With r2SCAN, we obtain for intermetallic RhCu7 [#225] ((001) plane strained biaxially by -1%) a density of electronic states g(E) within roughly 0.2 eV on either side of the Fermi level of 0.429 states/eV per atom, a strain energy Es of 1.103 meV/atom and an avg. in-plane stress (+ = tension) of -1.587 GPa.
When unstrained CsBr (Pm-3m) is measured, the density is 4.44 g/cm³ (Tl-activated scintillator). With HSE06, we obtain for CsCl-type CsBr [Pm-3m] (-0.8% biaxial strain in the (110) plane) a mass density of 4.307 g cm⁻³, an average nearest-neighbour interatomic distance of 3.746 Å, a minimum first-shell distance around Cs of 3.746 Å, a maximum first-shell Cs–neighbour separation r_max of 3.781 Å and an out-of-plane strain normal to (110) of 0.598 %.
Calculations on intermetallic Hf3Co2Ag3 [#189] with SevenNet-0 (machine-learned potential) (remark: without LO-TO splitting) yield a highest phonon wavenumber at q = 0 (without LO–TO splitting) of 175 cm⁻¹.
Calculations on intermetallic Fe2Co2Pd3 [#160] ((0001) plane strained biaxially by +2.4%) with r2SCAN yield a density of electronic states g(E) within roughly 0.2 eV on either side of the Fermi level of 0.572 states/eV per atom, a spin polarisation of the electronic states near the Fermi level of -49.84 %, a largest on-site spin moment of 3.208 μB, a strain energy Es of 13.70 meV/atom and an avg. in-plane stress (+ = tension) of 6.659 GPa.
Calculations on In5Al2As3Sb4 [#160] with r2SCAN yield a mass density of 5.196 g cm⁻³, an average nearest-neighbour interatomic distance of 2.634 Å, an a-axis lattice constant of 4.425 Å, a length of lattice vector c of 75.76 Å and a ⟨dNN⟩ (In site, 4-fold coordination) of 2.739 Å.
Calculations on Al3In3P2N3Sb [Pmm2] (+0.5% biaxial strain in the (100) plane) with r2SCAN yield a volume of 18 Å³/atom.
Measurements on unstrained CeSF (P4/nmm) find a band gap of 2.08 eV (optical absorption edge). Calculations on CeSF [P4/nmm] (-0.75% biaxial strain in the (001) plane) with r2SCAN yield a computed band-gap energy of 0.0 eV.
Experiment gives unstrained CuSiO3 (R-3) a volume of 15.50 Å³/atom (diffraction). Calculations on CuSiO3 [Pmma] (-2.4% biaxial strain in the (001) plane) with PET-OMat-S+D3(BJ) (machine-learned potential) (remark: not the ground state) yield a volume of 11 Å³/atom.
With TPSS, we obtain for face-centered cubic rhodium metal ((110) plane strained biaxially by -2%) a density of electronic states g(E) within roughly 0.2 eV on either side of the Fermi level of 1.268 states/eV per atom, a mean Fermi speed of 6.186 10⁵ m/s, a strain energy Es of 21.82 meV/atom and an avg. in-plane stress (+ = tension) of -12.93 GPa.
With PET-OMat-S (machine-learned potential), we obtain for intermetallic Ru3Cu2Al5 [#10] an enthalpy of formation of -0.6 eV/atom.
With LDA, we obtain for intermetallic YCo [#63] (uniaxial [100] strain of -3%) a density of electronic states g(E) within roughly 0.2 eV on either side of the Fermi level of 0.996 states/eV per atom and a mean Fermi speed of 1.727 10⁵ m/s.
With rVV10, we obtain for C10H10Cl6IN2P [C2/m] an electron effective mass of 0.95 m_e.
Calculations on AuYO2 [R-3m] with SevenNet-l3i5 (machine-learned potential) yield a Debye temperature (elastic) of 228.4 K.
Calculations on Ge4SSe3 [Cmmm] with r2SCAN yield an enthalpy of formation of -0.1 eV/atom.
With PBEsol, we obtain for intermetallic Pt3AgZn2 [#123] a stiffness matrix element C33 of 224.6 GPa, a stiffness matrix element C44 of 85.58 GPa, a Poisson's ratio νH in the Hill approximation of 0.354, a longitudinal sound speed in the polycrystalline material of 4.251 km s⁻¹, a speed of sound (shear waves, polycrystal) of 2.018 km s⁻¹ and a Debye temperature (elastic) of 276.9 K.
Calculations on intermetallic Au4Ag2Bi3 [#12] with HSE06 yield a volume of 22 Å³/atom.